DFT results

When vanadium substituting for Ta in a sheet of Ta2CS2 (1/14 substitution) is calculated with HSE06 hybrid DFT, the density of states within about 0.4 eV of the Fermi level is 0.214 states/eV per atom.
When CaScB4 (P6/mmm, No. 191) is calculated with DFT (PBEsol), the density of states within about 0.4 eV of the Fermi level is 0.251 states/eV per atom.
When a neutral Cu-on-Ag antisite defect in AgCu6 (R-3, No. 148) (28-atom simulation cell) is calculated with HSE06 hybrid DFT, the density of states within about 0.4 eV of the Fermi level is 0.229 states/eV per atom.
When a neutral Ta vacancy (site 2 of 2) in ZrTa3C4 (I4/mmm) (32-atom cell) is calculated with MS-PBEl, the density of states within about 0.4 eV of the Fermi level is 0.240 states/eV per atom.
We ran rev-vdW-DF2 on W5GeSi9 (I4mm, No. 107) and found that its density of states within about 0.4 eV of the Fermi level is 0.138 states/eV per atom.
We ran DFT (PBEsol) on N substituting for O in Sc2Ti2Sn2O (I4/mmm) (1 in 5) and found that its density of states within about 0.4 eV of the Fermi level is 0.808 states/eV per atom.
When a neutral missing Ag atom in Ca3Ag2Zn (Cmmm, No. 65) (24-atom simulation cell) is calculated with SG4, the density of states within about 0.4 eV of the Fermi level is 0.728 states/eV per atom.
We ran r2SCAN meta-GGA on Ag substituting for Cu (8-fold site) in YCu3Ga2 (Cmmm) (1 in 18) and found that its density of states within about 0.4 eV of the Fermi level is 0.350 states/eV per atom.
When Sc4TaP3N2 (Imm2, No. 44) is calculated with vdW-DF2, the density of states within about 0.4 eV of the Fermi level is 0.280 states/eV per atom.
When NpPd3 (Pm-3m, No. 221) is calculated with SOGGA, the density of states within about 0.4 eV of the Fermi level is 1.846 states/eV per atom and the largest spin moment on one atom is 3.340 μB. In experiments on it, the ordered moment is 2 μB (for Np, give or take 0.1, below 45 K, by neutron diffraction, on a quenched sample).
We ran DFT (PBEsol) on a neutral missing Pu atom in C15 PuRu2 (24-atom simulation cell) and found that its density of states within about 0.4 eV of the Fermi level is 2.137 states/eV per atom, its spin polarisation near the Fermi level is 56.87 %, its net spin moment of the cell is 26.4 μB and its largest spin moment on one atom is 4.492 μB.
When a neutral Fe-on-Al antisite defect in Zr6FeAl2 (P-62m, No. 189) (27-atom simulation cell) is calculated with MS-B86bl, the density of states within about 0.4 eV of the Fermi level is 1.096 states/eV per atom.
We ran r2SCAN meta-GGA on Al substituting for Sn in SnSi7 (P2_1/m, No. 11) (dopant: Al, 12.5%) and found that its density of states within about 0.4 eV of the Fermi level is 0.117 states/eV per atom.
When V4PdS8 (I-4m2) is calculated with DFT (PBEsol), the density of states within about 0.4 eV of the Fermi level is 0.880 states/eV per atom.
When Ga substituting for W in HfWSi (Pnma, No. 62) (1/8 substitution) is calculated with r2SCAN meta-GGA, the density of states within about 0.4 eV of the Fermi level is 0.381 states/eV per atom.
We ran DFT (PBEsol) on AgCu3Al6 (P3m1, No. 156) and found that its density of states within about 0.4 eV of the Fermi level is 0.289 states/eV per atom.